First-principles data

According to DFT-r2SCAN, Pd4In5Ga3 (P-43m) has an average volume per atom of 20.2 Å³/atom.
At the DFT-PBEsol level, GaAl3N4 (P-43m) (at 4 GPa) shows an average volume per atom of 10.5 Å³/atom.
According to DFT-PBEsol, ordered MgS0.875Se0.125 (P3m1) (+1% [0001] uniaxial strain) has a mean ε_trans of -0.296 %.
According to r2SCAN+rVV10, GeTe (P63/mmc) (remark: doubtful: it includes the strain energy of another functional's geometry) has an energy relative to the rock-salt phase of 66.39 meV atom⁻¹.
At the DFT-PBEsol level, BaSO3 (P2_1/m) (remark: without LO-TO splitting) shows an ω_max(Γ) of 929 1/cm.
At the DFT-PBEsol level, Si7C (P-43m) (biaxially strained by +1.6% in the (111) plane) shows an a-axis lattice constant of 5.205 Å, a theoretical density of 2.458 g/cm³, an average nearest-neighbor distance of 2.133 Å, a minimum distance from Si to its nearest neighbors of 2.004 Å, a longest Si bond length in the first coordination shell of 2.350 Å and a strain perpendicular to the (111) plane of -0.743 %.
According to PET-OMat-S+D3(BJ) (machine-learned potential), fluorite CaF2 has an average volume per atom of 13.7 Å³/atom. Measurements on it find a volume of 13.59 Å³/atom (diffraction).
At the DFT-PBE level, ZrNbO4 (P21/m) (at 6 GPa) (remark: doubtful) shows an electronic density of states near the Fermi level (within about 0.4 eV) of 0.557 states/eV per atom.
According to LAK, Sr2Ni2O5 (P4/mmm) has a net magnetization of 0.37 μB per atom.
At the DFT-PBE level, VSi (Cmmm) shows an electronic density of states near the Fermi level (within about 0.2 eV) of 0.738 states/eV per atom.
According to DFT-PBEsol, ordered AlP0.5As0.5 (Pmn2_1) (remark: without LO-TO splitting) has an ω_max(Γ) of 426 1/cm.
At the DFT-PBEsol level, TiPtPd2Si4 (Pm) (-1% [010] uniaxial strain) shows an a-axis lattice constant of 5.559 Å, a unit-cell parameter b of 3.430 Å, a c of 6.239 Å, a theoretical density of 7.931 g/cm³, an average nearest-neighbor distance of 2.458 Å and a minimum distance from Si to its nearest neighbors of 2.420 Å.
According to vdW-DF-cx, CaO2 (I4/mmm) (same cell size and shape as SrO2) has an electron effective mass of 1.04 m0.
According to r2SCAN+rVV10, Ga8Te2Se3S3 (P3m1) (remark: doubtful) has an electron effective mass of 0.18 m0.
According to DFT-r2SCAN, Cu6ZnBi (Pmm2) (biaxially strained by -2% in the (010) plane) has an a-axis lattice constant of 4.124 Å, a unit-cell parameter b of 5.989 Å, a c of 4.512 Å, a theoretical density of 9.771 g/cm³, an average nearest-neighbor distance of 2.553 Å and a minimum distance from Cu to its nearest neighbors of 2.483 Å.
According to DFT-PBEsol, 8H-SiC (P63mc) (+1% biaxial strain in the (0001) plane) has an a-axis lattice constant of 3.112 Å, a c of 20.11 Å, a theoretical density of 3.159 g/cm³, an average nearest-neighbor distance of 1.892 Å, a minimum distance from Si to its nearest neighbors of 1.891 Å and a longest Si bond length in the first coordination shell of 1.902 Å. Measurements on unstrained SiC (6H, P63mc) find a density of 3.211 g/cm³ (300 K). Measurements on unstrained SiC (8H1 (ccch stacking), P63mc) find a = 3.079, c = 20.147 Å.